Cs2PdCl4F (space group Cmmm)
functional: r2SCAN meta-GGA
largest atomic moment: 0.21 μB
magnetisation: 0.00 T

PtMo (space group P4/mmm)
functional: r2SCAN meta-GGA
largest atomic moment: 0.57 μB
magnetisation: 0.00 T
size of the spin polarisation at Fermi level: 0.0 %
lead of parallel spins over the best other order: -10 meV per magnetic atom

A15 IrTi3
functional: r2SCAN meta-GGA
remark: the magnetic order is undecided
largest atomic moment: 0.34 μB
size of the spin polarisation at Fermi level: 0.0 %

PdTa2Ge2 (space group I4/mmm)
functional: r2SCAN meta-GGA
remark: the magnetic order is undecided
largest atomic moment: 0.10 μB
magnetisation: 0.06 T
size of the spin polarisation at Fermi level: 13 %
lead of parallel spins over the best other order: 1.5 meV per magnetic atom

BaN2 (space group P42/mnm)
functional: r2SCAN+D3
largest atomic moment: 0.13 μB
magnetisation: 0.16 T
size of the spin polarisation at Fermi level: 33 %
lead of parallel spins over the best other order: 11 meV per magnetic atom

FeV2H2 (space group I4/mmm)
functional: r2SCAN meta-GGA
largest atomic moment: 2.90 μB
magnetisation: 0.00 T
size of the spin polarisation at Fermi level: 0.0 %
lead of parallel spins over the best other order: -60.6 meV per magnetic atom

VAs (space group Cmcm)
functional: r2SCAN meta-GGA
largest atomic moment: 1.57 μB
magnetisation: 0.00 T
size of the spin polarisation at Fermi level: 0.0 %

RhNiFe2 (space group I4/mmm)
functional: r2SCAN meta-GGA
largest atomic moment: 3.25 μB
magnetisation: 1.85 T
size of the spin polarisation at Fermi level: 70 %

Ni5PtSnTe2 (space group I4mm)
functional: r2SCAN meta-GGA
remark: the magnetic order is undecided
largest atomic moment: 0.18 μB
magnetisation: 0.00 T
size of the spin polarisation at Fermi level: 0.0 %
lead of parallel spins over the best other order: 0.0 meV per magnetic atom

Os4YCa (space group F-43m)
functional: r2SCAN meta-GGA
largest atomic moment: 0.39 μB
magnetisation: 0.17 T
size of the spin polarisation at Fermi level: 17 %
lead of parallel spins over the best other order: 6 meV per magnetic atom

EuRbCl3 (space group Pm-3m)
functional: r2SCAN+rVV10
largest atomic moment: 6.83 μB
magnetisation: 0.47 T
lead of parallel spins over the best other order: 1 meV per magnetic atom

InNbFe2 (space group Fm-3m)
functional: r2SCAN+rVV10
largest atomic moment: 2.48 μB
magnetisation: 0.00 T
size of the spin polarisation at Fermi level: 0.0 %
lead of parallel spins over the best other order: -170 meV per magnetic atom

Cr3BiS6 (space group C2/m)
functional: r2SCAN meta-GGA
largest atomic moment: 2.79 μB
magnetisation: 0.50 T
lead of parallel spins over the best other order: 7 meV per magnetic atom

Fe3N (space group C2221)
functional: r2SCAN meta-GGA
largest atomic moment: 2.55 μB
magnetisation: 0.00 T
size of the spin polarisation at Fermi level: 0.0 %
lead of parallel spins over the best other order: -28 meV per magnetic atom
lab value: Fe3N (P6322): ordered moment = 2 μB (powder, for Fe, SQUID magnetometry); Fe3N (ε, P6322): saturation magnetisation = 1.407 T (298 K)

MoNb2O3 (space group P4/mmm)
functional: r2SCAN meta-GGA
largest atomic moment: 0.65 μB
magnetisation: 0.00 T
size of the spin polarisation at Fermi level: 0.0 %
lead of parallel spins over the best other order: -47 meV per magnetic atom

MgSc2 (space group I4/mmm)
functional: r2SCAN meta-GGA
largest atomic moment: 0.38 μB
magnetisation: 0.18 T
size of the spin polarisation at Fermi level: 25 %
lead of parallel spins over the best other order: 17.2 meV per magnetic atom